Computed values

compound  space group  case  theory  remark  result  observed
zirconium(IV) molybdate  No. 12  -  rev-vdW-DF2  -  atomic volume 15.0 A^3/atom  ZrMo2O8 (C2/c): volume 13.00 Å³/atom (diffraction)
Zr3Ta5C8  No. 12  -  r2SCAN meta-GGA  -  density of states N(E) averaged over approximately EF ± 0.4 eV 0.261 states/eV per atom  -
Ga3Al5P8  No. 38  neutral interstitial P, calculated in a cell of 32 atoms  r2SCAN meta-GGA  -  calculated width of the largest electronic gap close to EF 0.660 eV; calculated energy gap between occupied and unoccupied states 0.000 eV  -
Li4SrBi2  R-3m  (10-10) surface, 4.1 Å film  rev-vdW-DF2  doubtful: it includes the strain energy of another functional's geometry  surface energy 0.73 J/m^2  -
layered perovskite NaLaTiO4(100) surface  -  thickness t = 9.4 Å  r2SCAN meta-GGA  -  surface energy 0.98 J/m^2  -
TaRh2  Cmcm  (001) surface, 7.8 Å film  PBEsol+DMFT  -  largest screened d-shell local moment in the paramagnetic phase 0.072 μ_B; largest instantaneous d-shell moment m_inst 1.259 μ_B; quasiparticle mass enhancement factor m*/mb 1.094  -
YbFe2  P63/mmc  (10-10) surface, 4.3 Å film  DFT (PBEsol)  -  E_vac − EF 2.94 eV  -
Co7Pt  Fm-3m  -  PBEsol+DMFT  -  largest screened d-shell local moment in the paramagnetic phase 1.089 μ_B; largest instantaneous d-shell moment m_inst 1.728 μ_B  -
AgZnGaTe3  Cm  (010) surface, 10.8 Å film  HSE12  -  valence band maximum below the vacuum level 5.79 eV  -
Mg3TaIr4  No. 123  Pt dopant on an Ir site, substituted fraction x = 1/16  OFR2  -  density of states N(E) averaged over approximately EF ± 0.4 eV 0.230 states/eV per atom  -
In3S4  No. 141  Fe dopant on an In site (4-fold site), substituted fraction x = 1/12  r2SCAN meta-GGA  -  density of states N(E) averaged over approximately EF ± 0.4 eV 0.274 states/eV per atom; spin polarization near the Fermi level -22.96 %; total spin magnetic moment of the cell 2.863 μ_B; largest on-site spin moment 3.028 μ_B  -
V3C2  No. 63  Fe dopant on a vanadium site (4-fold site), substituted fraction x = 1/18  HSE06 hybrid DFT  -  substitutional energy 3.19 eV  -
Cd2HgTe3  No. 156  neutral Cd vacancy (site 4 of 4), 36-atom supercell, elemental reference states  r2SCAN meta-GGA  doubtful  formation energy 2.80 eV  -
Ir7Rh  No. 225  neutral Ir vacancy (next to 12 Ir), calculated in a cell of 32 atoms  mBEEF  -  density of states N(E) averaged over approximately EF ± 0.4 eV 0.980 states/eV per atom  -
strontium fluorotitanate  No. 166  -  r2SCAN+SOC  doubtful: it includes the strain energy of another functional's geometry  heat of formation -3.93 eV/atom  -
Zr2PtGa2  P4/mbm  (100) surface, 6.5 Å film  HISS  -  E_vac − EF 3.55 eV  -